First-principles data

TaAu$_5$ [P$\bar{6}$2m, #189] was studied in HSE06 hybrid DFT, where its density of states within about 0.2 eV of the Fermi level equals 0.291 states/eV per atom.

ScMo$_2$B$_4$ [Immm, #71] was studied in WC, where its density of states within about 0.2 eV of the Fermi level equals 0.243 states/eV per atom.

Within r²SCAN+rVV10, SnHgSeTe [Pmc21] is found to have a density of states within about 0.2 eV of the Fermi level of 0.236 states/eV per atom, a shear modulus (Hill average) of 15.45 GPa, a Young's modulus (Hill average) of 39.98 GPa and a Poisson's ratio (Hill average) of 0.294.

Rh$_5$Sb$_3$ [Cmmm, #65] was studied in r²SCAN+SOC, where its density of states within about 0.2 eV of the Fermi level equals 0.847 states/eV per atom.

TiCr2 [Fd-3m] (-1.5% biaxial strain in the (001) plane) was studied in OFR2, where its density of states within about 0.2 eV of the Fermi level equals 0.523 states/eV per atom, its energy relative to the unstrained cell equals 5.774 meV/atom and its mean in-plane stress, positive in tension equals -4.669 GPa.

Within HSEsol, MgLaPd$_2$Al [I$\bar{4}$m2, #119] is found to have a density of states within about 0.2 eV of the Fermi level of 0.453 states/eV per atom.

Experimentally, Na2Fe2OSe2 (I4/mmm) has an ordered moment of 3 μB (powder, for Fe, 57Fe Mössbauer hyperfine field extrapolated to 0 K). Na$_2$Fe$_2$OSe$_2$ [I4/mmm, #139] was studied in WC, where its density of states within about 0.2 eV of the Fermi level equals 0.469 states/eV per atom, its spin polarisation near the Fermi level equals -80.19 % and its largest spin moment on one atom equals 3.479 μB.

Y$_2$SiTe [I4$_1$/amd, #141] was studied in HSE06 hybrid DFT, where its density of states within about 0.2 eV of the Fermi level equals 0.086 states/eV per atom.

Mg3InN3 [P4/mmm] was studied in PBEsol+SOC, where its density of states within about 0.2 eV of the Fermi level equals 0.397 states/eV per atom.

Ru$_2$PtAl$_3$ [Cmmm, #65] (at p = 3 GPa) was studied in HSE03, where its density of states within about 0.2 eV of the Fermi level equals 0.161 states/eV per atom.

Ru$_5$Ge [P2/m, #10] was studied in DFT (PBEsol) (remark: doubtful: it relaxed to a cell whose proportions differ from the given one's by over 8%), where its density of states within about 0.2 eV of the Fermi level equals 1.069 states/eV per atom, its shear modulus (Hill average) equals 91.68 GPa, its Young's modulus (Hill average) equals 248.2 GPa, its Poisson's ratio (Hill average) equals 0.353, its longitudinal speed of sound in a polycrystal equals 5.862 km/s and its transverse speed of sound in a polycrystal equals 2.791 km/s.

Within TASK, InAl$_3$N$_2$Sb$_2$ [R3m, #160] is found to have a density of states within about 0.2 eV of the Fermi level of 0.102 states/eV per atom.

NbRh [P4/mmm] (+3.6% shear strain between [100] and [001]) was studied in optB88-vdW, where its density of states within about 0.2 eV of the Fermi level equals 0.855 states/eV per atom, its mean Fermi velocity equals 5.887 10⁵ m/s, its energy relative to the unstrained cell equals 6.413 meV/atom and its shear stress equals 3.634 GPa.

Within r2SCAN meta-GGA, PtAl$_4$Sn [P4/mmm, #123] (at the lattice parameters of PtAl$_4$Ge) is found to have a density of states within about 0.2 eV of the Fermi level of 0.194 states/eV per atom, a Drude plasma energy (mean over directions) of 4.054 eV, a Drude plasma energy (in the basal plane) of 4.059 eV, a Drude plasma energy (along c) of 4.045 eV, a resistivity times mean free path, ρλ (mean over directions) of 26.45 10⁻¹⁶ Ω m² and a resistivity times mean free path, ρλ (in the basal plane) of 26.44 10⁻¹⁶ Ω m².

MnFeGa [I4mm, #107] was studied in OFR2, where its density of states within about 0.2 eV of the Fermi level equals 0.912 states/eV per atom, its mean Fermi velocity equals 1.936 10⁵ m/s, its spin polarisation near the Fermi level equals 67.65 % and its largest spin moment on one atom equals 2.591 μB.

Rh2PtCuAl4 [C222] was studied in r2SCAN meta-GGA, where its density of states within about 0.2 eV of the Fermi level equals 0.291 states/eV per atom.

Within r2SCAN meta-GGA, InTe [Fm-3m] (+1.5% shear strain between [001] and [110]) is found to have a density of states within about 0.2 eV of the Fermi level of 0.480 states/eV per atom, a mean Fermi velocity of 9.459 10⁵ m/s, an energy relative to the unstrained cell of 0.356 meV/atom and a shear stress of 0.239 GPa.

Within SG4, Zr2Zn3Al [Pmm2] is found to have a density of states within about 0.2 eV of the Fermi level of 0.539 states/eV per atom.

Mo$_4$Ag [I4/m, #87] was studied in rev-vdW-DF2, where its density of states within about 0.2 eV of the Fermi level equals 0.953 states/eV per atom.

Within DFT (PBEsol), Mo$_2$Co$_2$PtNi [P4/mmm, #123] (at the lattice parameters of Fe$_2$Co$_2$PtNi) is found to have a density of states within about 0.2 eV of the Fermi level of 1.007 states/eV per atom.

Within rev-vdW-DF2, HfNbRh$_6$ [P4/mmm, #123] is found to have a density of states within about 0.2 eV of the Fermi level of 0.632 states/eV per atom.

Within AM05, Zr$_2$MoC$_2$N [P$\bar{3}$m1, #164] is found to have a density of states within about 0.2 eV of the Fermi level of 0.347 states/eV per atom.

Within r²SCAN-L, ZrHfMo [I4mm, #107] (at the lattice parameters of ZrNbMo) is found to have a density of states within about 0.2 eV of the Fermi level of 1.455 states/eV per atom and a mean Fermi velocity of 3.142 10⁵ m/s.

Within optB88-vdW, CaLa$_2$Au [R$\bar{3}$m, #166] is found to have a density of states within about 0.2 eV of the Fermi level of 1.414 states/eV per atom and a mean Fermi velocity of 1.892 10⁵ m/s.